* Hg₂Cd₂SeTe₃ in #115, substitutional Al impurity at the Hg site, 12.5% Al-doped: HSE06 calculated largest energy gap near the Fermi level 0.542 eV, calculated energy gap between occupied and unoccupied states 0.000 eV
* KB₂SbO₆ in #148, substitutional P impurity at the Sb site, substitution level 1/4: HSE06 calculated largest energy gap near the Fermi level 5.585 eV, calculated energy gap between occupied and unoccupied states 5.585 eV
* AlGa₂B₅N₈ in #160, substitutional C impurity at the N site (site 6 of 8), 3.12% C-doped: HSE06 calculated largest energy gap near the Fermi level 1.444 eV, calculated energy gap between occupied and unoccupied states 0.000 eV, largest on-site spin moment 0.328 μ_B
* AlGa₂InS₆ in #15: HSE06 calculated largest energy gap near the Fermi level 2.280 eV, calculated energy gap between occupied and unoccupied states 2.280 eV
* Hg3Zn5S3Se5 in P3m1: r2SCANh calculated largest energy gap near the Fermi level 0.943 eV, calculated energy gap between occupied and unoccupied states 0.943 eV
* Mo₃WSSe₇ in #156, neutral Se vacancy (site 2 of 7), 36-atom host supercell: DD-r2SCANH calculated largest energy gap near the Fermi level 1.050 eV, calculated energy gap between occupied and unoccupied states 1.050 eV
* Na₂KSbCl₆ in #146, neutral K interstitial, 30-atom host supercell: DSH (remark: doubtful) calculated largest energy gap near the Fermi level 3.291 eV
* H₄CrO₂Cl₂ in #12, substitutional F impurity at the O site, substitution level 1/6: DD-RSH-CAM (remark: not the ground state; doubtful: the cell's symmetry or starting geometry may have kept it from a lower structure) calculated largest energy gap near the Fermi level 2.999 eV, largest on-site spin moment 4.455 μ_B
* chalcopyrite zinc tin phosphide, substitutional N impurity at the P site, substitution level 1/16: B3LYP calculated largest energy gap near the Fermi level 1.473 eV, calculated energy gap between occupied and unoccupied states 1.473 eV; vs observed: undoped ZnSnP2 (chalcopyrite, I-42d): band gap = 1.45 eV
* o-hafnia in #29, substitutional H impurity at the O site (4-fold site), substitution level 1/16: HSE06 calculated largest energy gap near the Fermi level 3.918 eV, calculated energy gap between occupied and unoccupied states 1.056 eV, net magnetic moment of the simulation cell (spin only) 1 μ_B, largest on-site spin moment 0.193 μ_B; vs observed: undoped HfO2 (monoclinic, P21/c): band gap = 5.54 eV (single crystal, optical measurement quoted from earlier work)
* tetragonal silicon disulfide in #122, substitutional Pb impurity at the Si site, 25% Pb-doped: OFR2 (remark: doubtful) calculated largest energy gap near the Fermi level 1.452 eV
* Sn₃S₃Se₂Te in #1: r2SCAN+D3(BJ)-ATM calculated largest energy gap near the Fermi level 0.251 eV, calculated energy gap between occupied and unoccupied states 0.251 eV
* mcbirneyite (copper(II) orthovanadate), substitutional Si impurity at the vanadium site, substitution level 1/4: r2SCAN+rVV10 calculated largest energy gap near the Fermi level 0.584 eV, calculated energy gap between occupied and unoccupied states 0.250 eV; vs observed: undoped Cu3V2O8 (P-1): band gap = 2.18 eV (powder, diffuse reflectance)
* CdAg₂GeS₄ in #121: DD-RSH-CAM calculated largest energy gap near the Fermi level 2.125 eV, calculated energy gap between occupied and unoccupied states 2.125 eV; vs observed: CdAg2GeS4 (orthorhombic): band gap = 2.32 eV
* InSrGeH in #156, neutral Sr vacancy, 36-atom host supercell: HISS calculated largest energy gap near the Fermi level 0.870 eV, largest on-site spin moment 0.231 μ_B
* In6GaAlN8 in Cm, neutral N vacancy (site 4 of 8), 32-atom cell: B3PW91 calculated largest energy gap near the Fermi level 1.875 eV, calculated energy gap between occupied and unoccupied states 0.000 eV